Computed values

[PET-OMAD-S (machine-learned potential)] LiGaS2 (I-42d) (remark: without LO-TO splitting): highest phonon wavenumber at q = 0 (without LO–TO splitting) = 384 cm-1
[DFT-PBEsol] HfZr₂CN₂ (P3m1) (remark: without LO-TO splitting): highest phonon wavenumber at q = 0 (without LO–TO splitting) = 608 cm-1
[DFT-PBEsol] K₂HgO₂ (I4/mmm) (remark: without LO-TO splitting): highest phonon wavenumber at q = 0 (without LO–TO splitting) = 615 cm-1
[DFT-PBEsol] ordered In₀.₅Ga₀.₅N (R3m) (remark: without LO-TO splitting): highest phonon wavenumber at q = 0 (without LO–TO splitting) = 649 cm-1
[PET-MAD-S 1.6 (machine-learned potential)] AlB2-type yttrium diboride (remark: without LO-TO splitting): highest phonon wavenumber at q = 0 (without LO–TO splitting) = 584 cm-1
[DFT-PBEsol] Ba₂CuO₂Cl (R-3m), +1.5% uniaxial strain along [0001] (remark: without LO-TO splitting): highest phonon wavenumber at q = 0 (without LO–TO splitting) = 641 cm-1
[DFT-PBEsol] Cu₂Ge (P4/nmm) (remark: without LO-TO splitting): highest phonon wavenumber at q = 0 (without LO–TO splitting) = 226 cm-1
[PET-MAD-S 1.6 (machine-learned potential)] AgIn (P-6m2) (remark: without LO-TO splitting): highest phonon wavenumber at q = 0 (without LO–TO splitting) = 144 cm-1
[GFN1-xTB (tight binding)] hexagonal diamond silicon, +1.5% shear strain between [1-100] and [11-20] (remark: without LO-TO splitting): highest phonon wavenumber at q = 0 (without LO–TO splitting) = 441 cm-1; vs experiment: unstrained Si (4-layer polytype, P63/mmc): highest zone-centre phonon 516 cm⁻¹ (powder, Raman at room temperature)
[DFT-PBEsol] LiPd (P-6m2) (remark: without LO-TO splitting): highest phonon wavenumber at q = 0 (without LO–TO splitting) = 410 cm-1
[DFT-PBEsol] alpha-B (R-3m), at 5 GPa (remark: without LO-TO splitting): highest phonon wavenumber at q = 0 (without LO–TO splitting) = 1213 cm-1
[MACE-MPA-0 (machine-learned potential)] RuCu₂Al (F-43m) (remark: without LO-TO splitting): highest phonon wavenumber at q = 0 (without LO–TO splitting) = 300 cm-1
[DFT-r2SCAN] AgGa (P-6m2) (remark: without LO-TO splitting): highest phonon wavenumber at q = 0 (without LO–TO splitting) = 179 cm-1
[Stillinger-Weber (force field)] Cd₂HgSeTe₂ (I-4m2) (remark: without LO-TO splitting): highest phonon wavenumber at q = 0 (without LO–TO splitting) = 239 cm-1
[PET-OMat-S (machine-learned potential)] gamma titanium aluminide, at 2 GPa (remark: without LO-TO splitting): highest phonon wavenumber at q = 0 (without LO–TO splitting) = 296 cm-1
[DFT-PBEsol] cubic BAs (F-43m) (remark: without LO-TO splitting): highest phonon wavenumber at q = 0 (without LO–TO splitting) = 691 cm-1; vs experiment: highest zone-centre phonon 697.7 cm⁻¹ (zinc blende, single crystal, Raman spectroscopy)